DFT results

1. wolframite InTaO$_4$, +1% uniaxial strain along [010]: r2SCAN meta-GGA calculated E$_g$ 4.25 eV
2. Rb$_2$LiYCl$_6$ (space group Fm-3m): DFT-LDA calculated E$_g$ 4.72 eV
3. HgMoO$_4$ (space group C2/c), +1.2% biaxial strain in the (100) plane: DD-RSH-CAM calculated E$_g$ 4.59 eV
4. ReRu2 (space group P63/mmc): HSE06 hybrid DFT calculated E$_g$ 0.00 eV
5. BaHfAs$_2$O$_8$ (space group C2/m): HSE12+SOC calculated E$_g$ 6.68 eV
6. PbCd$_2$SeTe$_2$ (space group Cm), -0.75% uniaxial strain along [010]: GGA-PBEsol calculated E$_g$ 1.19 eV
7. zinc-blende ZnS (space group F-43m): HSE06 hybrid DFT calculated E$_g$ 3.39 eV [measured: band gap 3.54 eV (β, 300 K)]
8. AlBN$_2$ (space group P-4m2): HSE06 hybrid DFT calculated E$_g$ 4.00 eV
9. elpasolite Cs$_2$NaYF$_6$: evGW0@r²SCAN calculated E$_g$ 11.07 eV
10. GaSi$_5$ (space group P-6m2), on the lattice of GaAl5: BLYP calculated E$_g$ 0.00 eV
11. Mo$_2$P$_3$ (space group P-6m2): HISS calculated E$_g$ 0.00 eV
12. delafossite AgAlO2 (space group R-3m), +1.6% biaxial strain in the (0001) plane, other dimensions held: r²SCAN0 calculated E$_g$ 3.84 eV [measured: unstrained AgAlO2 (3-layer polytype, R-3m): band gap 3.2 eV (powder, diffuse reflectance)]
13. Rb$_2$CaMgSb$_2$ (space group P-4m2): DD-r²SCANH calculated E$_g$ 2.32 eV
14. SiC (space group P-6m2), at 1 GPa: DFT-LDA calculated E$_g$ 1.25 eV [measured: SiC (6H) at ambient pressure: band gap 3.0 eV (approximate value)]
15. wurtzite BeSe, +1.5% biaxial strain in the (11-20) plane: DD-r²SCANH calculated E$_g$ 4.59 eV [measured: unstrained BeSe (F-43m): band gap 4.0 eV]
16. TiPtNiZn (space group I-4m2): HISS+SOC calculated E$_g$ 0.00 eV